Computed values

intermetallic PtLi$_{2}$In (P4/mmm) | r2SCAN | theoretical E$_{gap}$: 0.00 eV
Hf$_{4}$PdPt$_{3}$Ge$_{4}$ (hafnium palladium platinum germanide) (P-43m), on the lattice of Ti4PdPt3Ge4 | DD-r2SCANH | theoretical E$_{gap}$: 1.42 eV
intermetallic PtPd (P6$_{3}$/mmc) | PBEsol+DMFT | theoretical E$_{gap}$: 0.00 eV
Pb$_{6}$S$_{5}$ (lead sulfide) (C2/m) | r2SCAN | theoretical E$_{gap}$: 0.00 eV
InHgBi$_{2}$P$_{2}$ (indium mercury bismuth phosphide) (Pm) | HSE12 | theoretical E$_{gap}$: 0.00 eV
MgZnO$_{2}$ (magnesium zinc oxide) (P-3m1), -0.5% uniaxial strain along [0001] | HSE06 | theoretical E$_{gap}$: 3.75 eV [measured: MgZnO2 (alloy, P63mc): band gap 4.5 eV (film)]
orthorhombic SiS$_{2}$, -0.75% uniaxial strain along [010] | optB88-vdW | theoretical E$_{gap}$: 2.39 eV
double perovskite Ba$_{2}$ScNbO$_{6}$ (Fm-3m), at 16 GPa | SCAN+rVV10 | theoretical E$_{gap}$: 3.41 eV
RbCa$_{2}$Cl$_{5}$ (rubidium calcium chloride) (Immm), at 1.5 GPa | SCAN+rVV10 | theoretical E$_{gap}$: 5.12 eV
ZrMoC$_{2}$ (zirconium molybdenum carbide) (R3m) | rev-vdW-DF2 | theoretical E$_{gap}$: 0.00 eV
Ca$_{4}$N$_{2}$HI (R-3m) | HSE12 | theoretical E$_{gap}$: 3.35 eV
intermetallic RuAl$_{7}$ (Fmmm) | HSE06 | theoretical E$_{gap}$: 0.00 eV